Calculated properties

Q: What does r2SCAN give for Cd2SnO4 in Pbam?
A: The cell volume per atom is 12.7 Å³ per atom.
Measurements on it find a volume of 12.51 Å³/atom (diffraction).

Task: estimate the r²SCAN+SOC result for rhombohedral MgCu5 in R32.
Answer: cell volume per atom 12.4 Å³ per atom

Q: What does vdW-DF2 give for hexagonal Mn3Ge in P63/mmc?
A: The cell volume per atom is 12.8 Å³ per atom.

Q: What does HSE12 give for trigonal CoCu2 in P-3m1 (remark: doubtful)?
A: The cell volume per atom is 12.5 Å³ per atom.

Task: estimate the PBEsol result for tetragonal Ge2SiC in P-4m2.
Answer: cell volume per atom 16.3 Å³ per atom

Q: What does HSE06 give for monoclinic ZnHgCd2Se4 in Cm ((001)-plane biaxial strain: +1.6%)?
A: The cell volume per atom is 27.9 Å³ per atom.

Q: What does rMS-RPBEl give for trigonal BiCdAs in P3m1?
A: The cell volume per atom is 26.5 Å³ per atom.

Q: What does r2SCAN give for monoclinic Hg2CdS3 in Cc?
A: The cell volume per atom is 25.8 Å³ per atom.

Q: What does BEEF-vdW give for tetragonal ZnRu3V2 in P4/mmm (uniaxial strain ∥ [001]: -1.6%)?
A: The cell volume per atom is 13.7 Å³ per atom.

Q: What does r2SCAN give for GeC in R-3m?
A: The cell volume per atom is 12.3 Å³ per atom.

Q: What does r2SCAN give for B2 PdCu in Pm-3m (at 16 GPa)?
A: The cell volume per atom is 12.3 Å³ per atom.
In the lab, PdCu (Pm-3m) at ambient pressure shows a volume of 13.34 Å³/atom (diffraction).

Task: estimate the r²SCAN+D3(BJ) result for trigonal Zr2SSeTe2 in P3m1 (uniaxial strain ∥ [11-20]: -1%).
Answer: cell volume per atom 27.4 Å³ per atom

Q: What does r²SCAN+D3(BJ) give for tetragonal CdNaCsSe2 in I-4m2?
A: The cell volume per atom is 30.1 Å³ per atom.

Task: estimate the SevenNet-0+D3(BJ) (machine-learned potential) result for HgHfI6 in R-3.
Answer: cell volume per atom 36.8 Å³ per atom

Q: What does MACE-MPA-0 (machine-learned potential) give for cubic InFe3 in Pm-3m?
A: The cell volume per atom is 14.0 Å³ per atom.

Task: estimate the PET-OMAD-S (machine-learned potential) result for ReO3-type HfCaF6.
Answer: cell volume per atom 19.0 Å³ per atom